DFT results

Compound, Space group, System, Functional, Remark, Result, experiment
Co-Fe compound CoFe, No. 67, "(010) surface plane, 7.9-Å-thick slab", r2SCAN, -, total magnetic moment per atom 2.31 μB/atom, -
sodium zinc fluoride, No. 62, -, HSE06@PBE, -, calculated band gap Eg 6.31 eV, -
zinc-blende indium antimonide(110) slab, -, 13.7-Å-thick slab, r2SCAN, -, calculated min. direct gap 0.946 eV, "bulk InSb (F-43m): band gap = 0.17 eV (298 K, direct)"
alpha-quartz silica, No. 152, -, r²SCAN+rVV10, doubtful: it includes the strain energy of another functional's geometry, formation enthalpy -3.08 eV atom⁻¹, "formation enthalpy = -910.9 kJ/mol, or -3.147 eV/atom (298 K, Kubaschewski thermochemical tables)"
beryllium zinc oxide (Be3ZnO4), No. 38, "Cl_O center (next to 4 Be), 1 out of 16", PBE+D3, -, calculated largest gap near EF 3.166 eV; calculated E_LUMO − E_HOMO 0.000 eV, -
titanium niobium sulfide (TiNbS4), No. 65, "(100) surface plane, 12.5-Å-thick slab", RPBE, doubtful: it includes the strain energy of another functional's geometry, surface energy per unit area 0.15 J/m2, -
WAlN2, Cm, -, PET-OMat-S (machine-learned potential), -, volume per atom 9.7 A^3/atom, -
ZnSiO3, Ibam, -, PBEsol, -, formation enthalpy -2.28 eV atom⁻¹, ZnSiO3 (phase not stated): formation enthalpy = -294.6 kcal/mol (298 K)